Compound & Space group & Case & expt. & Functional & Remark & Result \\
\hline
CuInSe$_{2}$ (copper indium diselenide) & No. 12 & - & CuInSe2 (I-42d): volume 24.30 Å³/atom (293 K, diffraction) & PET-MAD-S 1.6 (machine-learned potential) & doubtful & volume 20.2 Å³/atom \\
SnSb$_{2}$Te$_{4}$ & No. 166 & +1.6% equibiaxial strain in (0001) & - & rev-vdW-DF2 & doubtful: the gap is so narrow that the bands may be crossed or inverted & calculated band gap E$_{g}$ 0.03 eV \\
K$_{2}$PbSnI$_{6}$ & No. 123 & - & - & DFT (PBE) & - & volume 50.6 Å³/atom \\
ordered Ge$_{1.5}$Si$_{1.5}$N$_{4}$ & No. 5 & +0.8% [001] uniaxial strain & - & DFT (PBE) & - & calculated minimum direct energy gap 3.074 eV \\